Calculated properties

In$_2$MnZnF$_6$ (space group Fm$\bar{3}$m, no. 225) was studied in MACE-MPA-0 (machine-learned potential), where its mean atomic volume equals 16 A^3/atom. ZrO$_2$ (space group Pca2$_1$, no. 29) was studied in PET-OMat-S (machine-learned potential), where its ΔE relative to P21/c equals 24.18 meV/atom. MgAl (space group Cmmm, no. 65) (cell parameters taken from MgZn) was studied in DFT (PBEsol), where its mean density of states in a window of roughly ±0.4 eV centred on E$_F$ equals 0.364 states/eV per atom, its direction-averaged ω$_p$ equals 8.657 eV and its direction-averaged ρλ equals 7.952 10⁻¹⁶ Ω m². Sc2Al3 (space group P4/m) was studied in rSCAN, where its calculated band gap equals 0.0 eV. TaNb$_3$Ni$_2$ (space group Amm2, no. 38) was studied in r2SCAN meta-GGA, where its mean density of states in a window of roughly ±0.4 eV centred on E$_F$ equals 0.835 states/eV per atom, its highest zone-center phonon frequency of the computed cell equals 255.4 1/cm and its alloy formation enthalpy from the Fmmm parent compounds Ta$_2$Ni and Nb$_2$Ni equals -0.178 meV/atom. Within r2SCAN meta-GGA, Sr$_2$Ca$_4$TeS$_5$ (space group C2, no. 5) is found to have a mean atomic volume of 26 A^3/atom. La6Sc2SO (space group Fm-3m) was studied in DFT-LDA, where its mean atomic volume equals 28 A^3/atom. Experimentally, LaScO3 (Pnma) has a band gap of 6.0 eV (onset of optical conductivity). LaScO3 (space group R-3) was studied in HSE06 hybrid DFT, where its calculated lowest direct bandgap equals 5.720 eV. Zn3MoO6 (space group R3) was studied in r2SCAN meta-GGA, where its calculated band gap equals 2.1 eV. Cu$_4$SnBi (space group F$\bar{4}$3m, no. 216) was studied in r2SCAN+SOC, where its formation energy from the elements equals 0.2 eV atom⁻¹. Within GFN1-xTB (tight binding), WGe$_5$C$_6$ (space group C222, no. 21) is found to have a lowest optical phonon frequency at Γ (imaginary shown as negative) of 104.2 1/cm. Within DFT (PBEsol), BaZnCu$_2$P$_2$ (space group P$\bar{3}$m1, no. 164) is found to have a lowest optical phonon frequency at Γ (imaginary shown as negative) of 58.34 1/cm. MoIr7 (space group Fm-3m) was studied in HSEsol, where its compression modulus equals 413 GPa. Within PET-MAD-S 1.6 (machine-learned potential), FrCs$_3$I$_4$ (space group Cmmm, no. 65) is found to have a mean atomic volume of 61 A^3/atom. SrSbH (space group P2$_1$/m, no. 11) was studied in DFT (PBEsol), where its highest zone-center phonon frequency of the computed cell equals 1569 1/cm. Within DFT (PBEsol), Ca$_4$AgZn (space group P4/mmm, no. 123) is found to have a formation energy from the elements of -0.2 eV atom⁻¹.